1. Sn5In5Ca2 (space group P-1): DFT (r2SCAN) volume 27.5 Å³/atom
2. Ba4Ge3S9Cl2 (space group P63): r2SCAN+rVV10 volume 27.8 Å³/atom; vs experiment: volume = 27.96 Å³/atom (293 K, diffraction)
3. SnGaPdIrSr (space group P4/nmm): DFT (r2SCAN) volume 21.2 Å³/atom
4. SnLa4Sb2Te (space group I-4m2): r2SCAN+rVV10 volume 34.7 Å³/atom
5. ThPaO4 (space group R-3m): DFT (r2SCAN) volume 14.2 Å³/atom
6. HgPt5P (space group P4/mmm): DFT (r2SCAN) volume 15.9 Å³/atom
7. ScBa2HO3 (space group I4mm): DFT (r2SCAN) volume 16.7 Å³/atom
8. ReU2Si3 (space group P63/mmc): DFT (r2SCAN) volume 16.7 Å³/atom
9. Ti3C2P (space group P63/mmc): DFT (r2SCAN) volume 11.8 Å³/atom
10. PtPd5 (space group C2/m): DFT (r2SCAN) volume 15.0 Å³/atom
11. HfNbSn (space group I4mm): DFT (r2SCAN) volume 20.4 Å³/atom
12. Ba7AuBi2O2 (space group I4/mmm): r2SCAN+rVV10 volume 34.1 Å³/atom
13. Y3CoZn (space group C2/m): DFT (r2SCAN) volume 24.2 Å³/atom
14. Zn2Au4La3 (space group Amm2): DFT (r2SCAN) volume 23.4 Å³/atom
15. Ru3Th7 (space group P63mc): DFT (r2SCAN) volume 27.1 Å³/atom
16. ordered Mg0.5Zn0.5 (space group Pm-3m): DFT (r2SCAN) volume 17.4 Å³/atom
17. Au2BaGeTe2S2 (space group C2): r2SCAN+rVV10 volume 29.1 Å³/atom
18. SnAl2MgO6 (space group R3): DFT (r2SCAN) volume 9.7 Å³/atom
19. AuY5Se4 (space group I4/m): DFT (r2SCAN) volume 24.5 Å³/atom
20. LaSiF (space group Cmcm): DFT (r2SCAN) volume 19.4 Å³/atom
21. MgSb2F8 (space group C2/m): r2SCAN+rVV10 volume 14.5 Å³/atom
22. W2Ta4Ti3 (space group P-1): DFT (r2SCAN) volume 17.1 Å³/atom
23. SrGeO3 (space group P21/c): DFT (r2SCAN) volume 15.7 Å³/atom; vs experiment: SrGeO3 (C2/c): volume = 15.91 Å³/atom (293 K, diffraction)
24. CsAg2AuTe2 (space group C2/m): r2SCAN+rVV10 volume 29.7 Å³/atom
25. BiSnGaTe (space group R3m): r2SCAN+rVV10 volume 34.0 Å³/atom
26. Ca2Pt3CuSb4 (space group P-4m2): DFT (r2SCAN) volume 22.4 Å³/atom
27. MnRb2GeTe4 (space group I-42m): r2SCAN+rVV10 volume 34.1 Å³/atom
28. AlZn4Mg3Sr2 (space group P-4m2): DFT (r2SCAN) volume 23.2 Å³/atom
29. Ga8RuSc2 (space group P4/mmm): DFT (r2SCAN) volume 16.9 Å³/atom
30. AuCo4Ta (space group F-43m): DFT (r2SCAN) volume 12.8 Å³/atom
31. Ga2Ru2Sr2C (space group C2/m): DFT (r2SCAN) volume 20.8 Å³/atom
32. Ta4AuCo2Se12 (space group C2/m): r2SCAN+rVV10 volume 21.5 Å³/atom